We ran PBE on lithium manganese(III) oxide (No. 13) (strained +4.5% in shear between [001] and [010]) and found that its net magnetic moment is 0.00 μB per atom. When FePtNi (No. 156) is calculated with LDA, the net magnetic moment is 1.21 μB per atom. As measured, unstrained NaNbSe2 (P63/mmc) has a volume of 20.10 Å³/atom (diffraction). When NaNbSe2 (No. 194) ((0001) in-plane biaxial strain of +1.2%) is calculated with MACE-MPA-0 (machine-learned potential), the volume is 21.2 Å³ per atom. When zinc silicon nitride (No. 160) (using the ZnGeN2 cell parameters) is calculated with PBEsol, the lowest optical phonon at the zone centre (negative if imaginary) is 168.9 cm⁻¹. When SiGe (No. 40) (uniaxial [010] strain of +1%) is calculated with Tersoff (force field), the energy relative to the unstrained cell is 0.700 meV/atom and the uniaxial stress, positive in tension is 1.062 GPa. We ran CHGNet 0.3.0 (machine-learned potential) on aluminum nitride (No. 225) ((110) in-plane biaxial strain of -4.5%) and found that its lowest optical phonon at the zone centre (negative if imaginary) is 209.4 cm⁻¹. When iron(III) tantalate (No. 12) is calculated with r2SCAN, the calculated band gap is 1.24 eV. When Cd2SeTe (No. 156) is calculated with PBE, the formation energy is -0.52 eV per atom. We ran MACE-MPA-0 (machine-learned potential) on Ag5CuSn2 (Pmm2) (+2.25% shear strain between [010] and [100]) and found that its energy relative to the unstrained cell is 0.502 meV/atom and its shear stress is 0.383 GPa. When Sc2Ge2S5 (No. 164) is calculated with LDA, the calculated band gap is 0.90 eV. When HfNbCN (No. 156) is calculated with PET-OMAD-S (machine-learned potential) (remark: without LO-TO splitting), the highest zone-center phonon frequency is 717 cm⁻¹. We ran Stillinger-Weber (force field) on Zn3S2Te (No. 156) and found that its volume is 22.9 Å³ per atom.